[PET-MAD-S 1.6 (machine-learned potential)] HfSn2Se6, freestanding sheet: formation energy per atom = -0.74 eV per atom
[PBEsol] GaAlN2 (11-20) surface (space group R3m, No. 160), thickness t = 4.7 Å: E_vac − E_CBM = 4.02 eV
[WC] zincblende CdO: compression modulus = 112 GPa; vs measured: CdO (monteponite, Fm-3m): bulk modulus 148 GPa (298 K, isothermal, K' fixed at 4)
[PBE] Si7C2Ge5 (space group R3m, No. 160): cell length a = 3.738 Å, c = 64.60 Å
[PBEsol] Ni4GeSi (010) surface (space group Pmn2_1, No. 31), thickness t = 10.0 Å: work function φ = 4.67 eV
[LDA] MoSSe (space group P3m1, No. 156), freestanding sheet, 5-layer stack (remark: doubtful): E_vac − E_CBM = 3.99 eV
[LDA] HfZrTiS6 (space group R3), sheet, 1 layer: electron effective mass = 0.52 m0
[PBEsol] moissanite-6H (SiC), neutral carbon-on-silicon antisite (site 1 of 3), cell size N_atoms = 48: average outward displacement of the defect's nearest neighbors = -0.194 Å, displacement d_max of the most displaced host atom = 0.227 Å
[WC] 1T'-MoTe2 (remark: doubtful: it includes the strain energy of another functional's geometry): formation energy per atom = -0.20 eV per atom; vs measured: formation enthalpy -84 kJ/mol (powder, 298.15 K, quoted from O'Hare and Hope)
[HSE06@PBE] InGaS2 (space group R3m, No. 160), freestanding sheet, 3-layer stack (remark: doubtful): ionisation energy = 6.75 eV
[rev-vdW-DF2] GaSBr (space group Pmmn, No. 59), freestanding sheet, 2-layer stack: calculated minimum direct band gap = 1.463 eV
[rev-vdW-DF2] WMoSe4 (space group C2/m, No. 12), freestanding sheet, number of layers: 1: calculated minimum direct band gap = 1.504 eV; vs measured: bulk WMoSe4 (alloy, P63/mmc): smallest direct gap 1.56 eV (optical absorption at room temperature)
[RPBE] Ge7Si (space group C2/m, No. 12), neutral silicon-on-germanium antisite (site 5 of 5), 32-atom supercell, Ge-rich conditions (remark: doubtful: it includes the strain energy of another functional's geometry): energy of formation = -0.59 eV
[HSE06] CaCdZn2O4 (space group Amm2, No. 38) (remark: doubtful: it includes the strain energy of another functional's geometry): energy relative to the composition-weighted average of CdZnO2 and CaZnO2 in their Cmmm forms = -3.234 meV/atom
[PBE] TiTaO4 (space group I-4m2, No. 119): V/N = 12.7 Å³/atom
[PBEsol] CrAu7 (space group Fm-3m, No. 225), neutral gold-on-chromium antisite, 32-atom supercell, Cr-rich conditions: energy of formation = -0.73 eV